First-principles data

Te2Zr (P-3m1, #164); G0W0@r²SCAN; excited-electron lifetime at 2 eV from one-shot GW 4.4 fs; λ_IMFP of electrons at an energy of 2 eV (G0W0) 1.7 nm; λ_IMFP of electrons at an energy of 5 eV (G0W0) 1.5 nm; quasihole lifetime at 2 eV from one-shot GW 7.3 fs; inelastic mean free path (IMFP) of 2 eV holes from G₀W₀ 3.05 nm
B3C4Tm4(110) surface (P-1, #2); DFT (r2SCAN); surface energy γ 1.3 J/m²
La2OSe2 (P2_1/c, #14); Boltzmann equation in r²SCAN+rVV10; coherence fraction κC/(κP + κC) at 300 K from r2SCAN BTE calculations 8.76 %; κL,max/κL,min at 300 K (r2SCAN, BTE) 1.37; 300 K lattice thermal conductivity (LTC) in the lowest-κ direction from r2SCAN Boltzmann transport calculations 2.10 W/m·K; ⟨Γ/ω⟩ (phonon BTE, r2SCAN, 300 K) 1.80 %; average κL at 300 K (BTE, r2SCAN) 2.57 W/m·K
CoO6Pb2W (C2/m, #12); r²SCAN+U; maximum atomic magnetic moment μ_max 2.64 Bohr magnetons; magnetic polarization J 0.00 T; energy advantage of parallel spin alignment over the best alternative arrangement -7 meV per magnetic atom
wakefieldite (O4VY), temperature: 300; DFT (r2SCAN); largest eigenvalue of κ_lat (r2SCAN, phonon BTE, T = 300 K) 11.56 W/m·K; isotopically pure average lattice thermal conductivity at 300 K (r2SCAN, BTE) 9.28 W/m·K; four-phonon scattering fraction for heat-carrying modes at 300 K from the Boltzmann transport equation with r2SCAN 7.6 %; phonon mean free path at which the normalized cumulative κL reaches 0.5 (BTE with r2SCAN, T = 300 K) 25.0 nm; lattice contribution to the thermal conductivity along a at 300 K (Boltzmann transport, r2SCAN functional) 8.13 W/m·K; r2SCAN lattice thermal conductivity κL in the b direction at 300 K from the phonon Boltzmann equation 8.13 W/m·K [measured: thermal conductivity 8.9 W/(m K) (in the basal plane, 295 K, quasi-one-dimensional flash method)]
Al2GeO5 (Cmcm, #63); r²SCANh; net magnetic moment μ 0.0 μ_B/atom
MoTi2(001) surface (I4/mmm, #139); DFT (r2SCAN); surface energy γ 1.5 J/m²
Hf4N6Sr (Cmcm, #63); r²SCAN+rVV10; bulk modulus B0 200 GPa
Ti2Pd3 (Cmcm); DFT-PBEsol; crystal density 9.15 g/cm^3; signed distance to the hull of all other phases (positive above) 6 meV per atom; electronic density of states at the Fermi level N(EF) 0.76 per eV per atom
CeO4Sr2 (Pbam, #55); HSE06, with r²SCAN's spin-orbit correction; calculated bandgap of the photodiode absorber 4.08 eV
Fe4MnO8Zn (F-43m, #216); r²SCAN+U; net magnetic moment μ 1.1 μ_B/atom [measured: Mn0.5Zn0.5Fe2O4 (alloy, spinel, Fd-3m): saturation moment per atom 1 μB]
Te5Tm (Cmcm, #63); vdW-DF-cx; crystal density 6.59 g/cm^3; signed distance to the hull of all other phases (positive above) 100 meV per atom; electronic density of states at the Fermi level N(EF) 0.30 per eV per atom